Computed values

1. Li5SbO5 (C2/m), -3% uniaxial strain along [001]: DFT-PBE hole eff. mass (directional harmonic avg.) 1.408 m_e, strain energy Es 5.287 meV per atom, uniaxial normal stress (compression negative) -5.664 GPa
2. Pb3ZrTi2O9 (Cmm2, #35): DFT-HSE06 computed Eg (direct) 4.298 eV
3. ordered W0.125Mo0.875 (P2/m, #10): DFT-PBEsol minimum first-shell distance around Mo 2.708 Å, longest Mo bond length in the first coordination shell 2.716 Å
4. ordered MnS0.5Te0.5 (R-3m, #166), -1.2% [0001] uniaxial strain: DFT-PBEsol atomic volume 17.9 Å³ per atom
5. IrNiGe2 (Pmn21, #31), biaxially strained by +1% in the (001) plane: DFT-PBEsol computed electronic band gap 0.00 eV
6. ordered In0.5Ga0.25Al0.25As (Pmm2, #25): DFT-PBEsol ΔHf -0.27 eV atom⁻¹
7. TiO2 (R-3m, #166): DFT-PBE atomic volume 24.7 Å³ per atom [observed: TiO2 (P42/mnm): volume = 10.41 Å³/atom (diffraction)]
8. ordered Zn0.5Hg0.5Br2, two-dimensional crystal, strained +2.4% along both in-plane axes: DFT-PBEsol lowest zone-centre optic mode frequency (negative when imaginary) 36.87 cm-1
9. rocksalt EuO, -0.5% [111] uniaxial strain: DFT (LDA) (remark: doubtful) mean density of states in a window of roughly ±0.2 eV centred on EF 0.758 states/eV per atom, spin polarization near the Fermi level 82.17 %
10. Sn5Ge3Si4 (P3m1, #156), uniaxial ε_[1-100] = -4.5%, ε⊥ = 0: DFT-PBEsol uniaxial normal stress (compression negative) -4.863 GPa
11. rock-salt YP (Fm-3m): TPSS mean density of states in a window of roughly ±0.2 eV centred on EF 0.102 states/eV per atom
12. rock-salt LiCl (Fm-3m), +2% biaxial strain in the (110) plane, other dimensions held: DFT (LDA) strain energy Es 3.645 meV per atom, mean biaxial stress (tension positive) 1.816 GPa
13. ZrRuN2 (R-3m), +2% biaxial strain in the (0001) plane, other dimensions held: PET-OMAD-S+D3(BJ) (machine-learned potential) lowest zone-centre optic mode frequency (negative when imaginary) 126.9 cm-1
14. Mn6ZnAlC2 (P4/mmm): DFT-PBEsol ΔHf -0.15 eV atom⁻¹
15. Y3TaO7 (C2221, #20), uniaxial ε_[010] = +2%, ε⊥ = 0: optB88-vdW me* 1.14 m_e
16. InGa2Sb3 (I-4m2, #119): DFT-PBEsol (remark: doubtful) shear modulus (VRH average) 21.55 GPa, Young's modulus E in the Hill approximation 56.25 GPa, single-crystal elastic constant C11 76.43 GPa, single-crystal elastic constant C12 30.93 GPa, single-crystal elastic constant C13 36.74 GPa, single-crystal elastic constant C33 70.99 GPa